Calculated properties

## MgTe [F-43m], +2.4% biaxial strain in the (001) plane
r²SCAN results
mean atomic volume: 34.2 Å^3/atom
expt.: unstrained MgTe (P63mc): volume 33.00 Å³/atom (diffraction)

## rhombohedral Cd₂CsBO₃Cl₂ [R32]
LDA results
mean atomic volume: 25.2 Å^3/atom